Computed values

Q: What does DFT (PBE) give for Al2GaP3 (Cmc21) (Cmc21 configuration, 44% heteroatomic pairs)?
A: The computed minimum vertical band gap is 1.862 eV.

Task: estimate the r2SCAN meta-GGA result for a two-dimensional (2D) nanosheet of PtS6TiZr (in-plane ε_xx = ε_yy = +1.5%).
Answer: computed minimum vertical band gap 1.522 eV

Q: What does HSE06@PBE give for W3MoO12 (P4) (-1.5% biaxial strain in the (001) plane, other dimensions held)?
A: The computed minimum vertical band gap is 2.496 eV.

Task: estimate the DFT-LDA result for ordered CsSnCl1.5Br1.5 (P-4m2) (ε_[100] = +1.2%, uniaxial).
Answer: computed minimum vertical band gap 0.409 eV
Experiment gives unstrained CsSnCl1.5Br1.5 (alloy, Pm-3m) a band gap of 2.26 eV (diffuse reflectance).

Task: estimate the GW (G0W0 from PBE) result for In2AlP2Sb (I-4m2) (+1.5% biaxial strain in the (001) plane).
Answer: computed minimum vertical band gap 0.752 eV

Task: estimate the PBE+D3 result for CdS6Zn5 (P3m1) ((0001)-plane biaxial strain: +3%).
Answer: computed minimum vertical band gap 1.764 eV

Task: estimate the HSE06@PBE result for O6Si2Sn (C222) ((001)-plane biaxial strain: -1.6%).
Answer: computed minimum vertical band gap 5.103 eV

Q: What does PBE0@PBE give for ZnTe (P3m1)?
A: The computed minimum vertical band gap is 2.785 eV.
Experimentally, ZnTe (zincblende, F-43m) has a band gap of 2.3 eV.

Task: estimate the LAK result for ordered In0.5Al0.5Sb (R3m) (sheared by +6.75% between the [11-20] and [0001] axes).
Answer: computed minimum vertical band gap 0.544 eV

Task: estimate the DFT (PBEsol) result for Cd4Te3Se (P-43m) (on the lattice of Hg4Te3Se).
Answer: computed minimum vertical band gap 0.466 eV

Task: estimate the DFT-LDA result for Sc2InN3 (P-3m1).
Answer: computed minimum vertical band gap 2.035 eV

Q: What does HSE06@PBE give for ordered In0.75Al0.25N (C2/m) (ε_[010] = +1%, uniaxial)?
A: The computed minimum vertical band gap is 1.549 eV.

Q: What does HSE06 hybrid DFT give for CuAu-type In0.5Ga0.5As (+1.6% equibiaxial strain in (001), other strain components zero)?
A: The computed minimum vertical band gap is 0.479 eV.
In experiments on In0.5Ga0.5As (alloy, F-43m), the band gap is 0.72 eV (polycrystal, 300 K, direct, n = 5e16 to 2.5e18 cm-3, photoconductivity).

Q: What does r2SCAN meta-GGA give for S2Ti (P-3m1) (cell parameters taken from SnS2)?
A: The computed minimum vertical band gap is 0.473 eV.

Q: What does DFT (PBE) give for Zn8S7Se (P3m1) (+2% uniaxial strain along [0001])?
A: The computed minimum vertical band gap is 1.684 eV.

Task: estimate the HSE03 result for orthorhombic perovskite CoO3Y.
Answer: computed minimum vertical band gap 2.905 eV

Q: What does HSE06@PBE give for I2O5 (P21/c) ((010)-plane biaxial strain: -3%)?
A: The computed minimum vertical band gap is 4.063 eV.

Task: estimate the HSEsol result for ordered Al0.75In0.25P (P-43m).
Answer: computed minimum vertical band gap 2.326 eV

Q: What does DFT-LDA give for AlAs?
A: The computed minimum vertical band gap is 1.789 eV.
Experimentally, it has a smallest direct gap of 3.0 eV (zincblende).

Q: What does DFT (PBEsol) give for rock-salt HRb (Fm-3m) ((001)-plane biaxial strain: +0.75%)?
A: The computed minimum vertical band gap is 2.696 eV.
In the lab, unstrained HRb (Fm-3m) shows an optical gap of 4.91 eV (at an unstated temperature, by optical transmission).

Q: What does HSEsol give for a two-dimensional (2D) nanosheet of ordered W0.5Mo0.5O3?
A: The computed minimum vertical band gap is 3.326 eV.

Task: estimate the SCAN result for trigonal F6Li2Zr ((0001)-plane biaxial strain: -0.5%).
Answer: computed minimum vertical band gap 7.732 eV

Task: estimate the HSE06@PBE result for AlAs3Ba3 (Cmce) (sheared by +0.75% between the [010] and [001] axes).
Answer: computed minimum vertical band gap 1.306 eV

Task: estimate the LAK result for 2H-CSi (P63mc) ((0001)-plane biaxial strain: +0.75%).
Answer: computed minimum vertical band gap 4.826 eV
When unstrained CSi (cubic, F-43m) is measured, the smallest direct gap is 6.0 eV (300 K).